| crystal | space group | observed | method | heat of formation [eV per atom] |
|---|---|---|---|---|
| cubic Ac$_3$O$_4$ | I$\bar{4}$3d, cubic | - | DFT-r2SCAN | -3.15 |
| cubic Ca$_3$Mg$_3$Te$_2$O$_{12}$ | Ia$\bar{3}$d, cubic | - | r2SCAN+rVV10 | -2.54 |
| monoclinic Li$_3$As$_4$O$_{12}$ | C2/m, monoclinic | - | DFT-r2SCAN | -1.39 |
| orthorhombic Cs$_2$GeAs$_2$ | Ibam, orthorhombic | - | DFT-r2SCAN | -0.55 |
| hexagonal Th$_2$SiC | P6$_3$/mmc, hexagonal | - | DFT-r2SCAN | -0.35 |
| Mg2CdAs2 | Pmma | - | r2SCANh | -0.56 |
| rhombohedral Bi$_{12}$RuO$_{20}$ | R3, rhombohedral | - | DFT-r2SCAN | -1.25 |
| rhombohedral ZrWC$_2$ | R$\bar{3}$m, rhombohedral | - | DFT-r2SCAN | -0.47 |
| Ta2CSe | P-3m1 | - | DFT-r2SCAN | -0.80 |
| Ba7Ta8O24 | I4/mmm | - | DFT-r2SCAN | -3.18 |
| rhombohedral Pd$_3$Se$_6$S$_2$ | R$\bar{3}$, rhombohedral | - | r2SCAN+rVV10 | -0.25 |
| orthorhombic Ga$_{11}$N$_{11}$HF | Pmn2$_1$, orthorhombic | - | HSE06+D3 | -0.76 |
| Cu3Ti3O8 | R-3m | - | DFT-r2SCAN | -2.21 |
| orthorhombic Ca$_2$Si$_5$N$_8$ | Pmn2$_1$, orthorhombic | - | DFT-HSE06 | -1.26 |
| tetragonal RbIr$_4$GaAl$_2$Ge | P4/nmm, tetragonal | - | r2SCAN+rVV10 | -0.65 |
| cubic Nb$_4$Co$_3$NiSn$_4$ | P$\bar{4}$3m, cubic | - | DFT-r2SCAN | -0.27 |
| trigonal KSc$_9$Mg$_9$B$_{30}$ | P31m, trigonal | - | r2SCAN+rVV10 | -0.54 |
| cubic Mg$_3$MoN$_4$ | I$\bar{4}$3m, cubic | - | DFT-HSE06 | -0.72 |
| orthorhombic Sc$_3$SiB$_6$ | Pmma, orthorhombic | - | DFT-PBEsol | -0.75 |
| monoclinic Cu$_2$SiSeS$_2$ | Cc, monoclinic | - | DFT-HSE06 | -0.54 |
| monoclinic Mg$_{38}$GeO$_{40}$ | P2/m, monoclinic | - | DFT-HSE06 | -2.75 |
| monoclinic KMn$_{15}$Se$_{15}$I | Cm, monoclinic | - | DFT-HSE06 | -1.03 |
| trigonal Nb$_2$CSeS | P321, trigonal | - | r2SCAN+rVV10 | -0.98 |
| K5Pb3CuI12 | P1 | - | HSEsol | -1.08 |
| monoclinic Hf$_2$SnO$_5$ | P2$_1$/c, monoclinic | - | DFT-HSE06 | -3.01 |
| CsAg2VSe2S2 | P2 | - | DFT-r2SCAN | -0.79 |
| trigonal SnTa$_2$O$_6$ | P31m, trigonal | - | DFT-r2SCAN | -2.65 |
| orthorhombic MgScReN$_4$ | Cmcm, orthorhombic | - | DFT-r2SCAN | -0.93 |
| Mg(OH)F | R-3m | - | r2SCAN+rVV10 | -2.61 |
| monoclinic Hf$_3$SnO$_8$ | P2/c, monoclinic | - | DFT-r2SCAN | -3.31 |
| 3R-tantalum(IV) selenide | - | - | r2SCAN+D4 | -0.95 |
| rhombohedral cupric telluride | R$\bar{3}$m, rhombohedral | CuTe (Pmmn): formation enthalpy -23.5 kJ/mol (give or take 0.016, at 298 K, from the electromotive force of cells) | r2SCAN+D4 | -0.01 |